Computed values

Ga₂Ni₃Mn in P3̄m1, -1.5% biaxial strain parallel to (0001) by MS-PBEl -> density of states N(E) averaged over approximately EF ± 0.2 eV 0.583 states/eV per atom, electron spin polarization in an energy window around EF -23.73 %, largest single-site spin moment (m_max) 3.649 μB
NbTa₂Sb in Ama2 by GGA-PBEsol -> density of states N(E) averaged over approximately EF ± 0.2 eV 0.456 states/eV per atom, VRH shear modulus G 91.33 GPa, Young's modulus (Voigt–Reuss–Hill average) 237.3 GPa, νH 0.299, longitudinal wave velocity of the polycrystalline aggregate 4.894 km/s, aggregate shear-wave velocity VS 2.619 km/s
Sn₃GeSi₂ in Imm2 by GGA-PBEsol -> density of states N(E) averaged over approximately EF ± 0.2 eV 0.058 states/eV per atom, VRH shear modulus G 33.85 GPa, Young's modulus (Voigt–Reuss–Hill average) 84.87 GPa, νH 0.254, Vickers hardness HV from an empirical formula 5.111 GPa, longitudinal wave velocity of the polycrystalline aggregate 4.578 km/s
PtAg3 in Pm-3m, +2% uniaxial strain along [001], other dimensions held by GGA-PBEsol -> density of states N(E) averaged over approximately EF ± 0.2 eV 0.342 states/eV per atom, average Fermi velocity 8.404 10⁵ m/s, strain energy per atom 3.581 meV atom⁻¹, uniaxial stress σ (positive in tension) 3.527 GPa
AlRu₃Mo₂ in P4/mmm by WC -> density of states N(E) averaged over approximately EF ± 0.2 eV 0.912 states/eV per atom
L12 Cu₃Pt, uniaxially strained by +2% along [110] by WC -> density of states N(E) averaged over approximately EF ± 0.2 eV 0.472 states/eV per atom, average Fermi velocity 5.658 10⁵ m/s
AgSrSi₃ in I4mm by AM05 -> density of states N(E) averaged over approximately EF ± 0.2 eV 0.235 states/eV per atom
La₂N in P4/mmm, fixed La₂O cell by r²SCAN -> density of states N(E) averaged over approximately EF ± 0.2 eV 0.707 states/eV per atom, average Fermi velocity 4.888 10⁵ m/s, direction-averaged Drude plasma frequency 5.098 eV, Drude ħω_p (ab-plane component) 5.217 eV, intraband plasma frequency ωp (E ∥ c) 4.852 eV, direction-averaged ρλ 11.54 10⁻¹⁶ Ω m²
PtPdSi₂ in Pmn2₁, fixed CoPtSi₂ cell by r²SCAN -> density of states N(E) averaged over approximately EF ± 0.2 eV 0.238 states/eV per atom
SnCo₂Sc in Fm3̄m by PBEsol+SOC -> density of states N(E) averaged over approximately EF ± 0.2 eV 0.393 states/eV per atom, largest single-site spin moment (m_max) 0.638 μB, largest absolute orbital contribution to an atom's magnetic moment 0.029 μB; vs lab value: ordered moment = 0.55 μB (for Co, magnetization at 5 K)
Ir₄YCa in F4̄3m, +3% (001) biaxial strain, out-of-plane dimension fixed by HSE -> density of states N(E) averaged over approximately EF ± 0.2 eV 0.694 states/eV per atom, strain energy per atom 40.25 meV atom⁻¹, average of the two in-plane principal stresses (tension taken as positive) 11.30 GPa
vanadium aluminum carbide in R3m by r2SCAN+rVV10 -> density of states N(E) averaged over approximately EF ± 0.2 eV 0.523 states/eV per atom, average Fermi velocity 3.366 10⁵ m/s, energy difference ΔE with respect to the P63/mmc phase 16.30 meV atom⁻¹
2H-niobium disulphide by GW (G0W0@PBE) -> density of states N(E) averaged over approximately EF ± 0.2 eV 0.873 states/eV per atom
Pd₅Mn in Cmmm by GGA-PBEsol -> density of states N(E) averaged over approximately EF ± 0.2 eV 1.158 states/eV per atom, electron spin polarization in an energy window around EF 13.13 %, largest single-site spin moment (m_max) 3.906 μB
Co₄WTa in Cmmm, fixed TaWMo₄ cell by HSE12s -> density of states N(E) averaged over approximately EF ± 0.2 eV 0.570 states/eV per atom, electron spin polarization in an energy window around EF 0.30 %, largest single-site spin moment (m_max) 2.124 μB
TiScMg in P3m1, fixed MgScZr cell by DFT-LDA -> density of states N(E) averaged over approximately EF ± 0.2 eV 1.248 states/eV per atom, average Fermi velocity 1.402 10⁵ m/s